1. Ag$_2$Hf$_2$O$_5$ (space group P$\bar{1}$), without spin polarization: r2SCAN formation energy per atom -2.5 eV/atom
2. Y$_2$Cu$_2$O$_5$ (space group I$\bar{4}$2d): the learned potential PET-MAD, at its own relaxed structure and not DFT's equilibrium volume predicted by a machine-learned interatomic potential 11.75 Å³/atom, formation energy from a machine learning potential at its own optimized geometries -2.379 eV/atom, formation energy with respect to competing phases, with relaxations and energies from the same ML interatomic potential 103 meV atom⁻¹ [observed: Y2Cu2O5 (Pna21): volume 13.05 Å³/atom (diffraction), formation enthalpy -2210 kJ/mol (powder, 298.15 K)]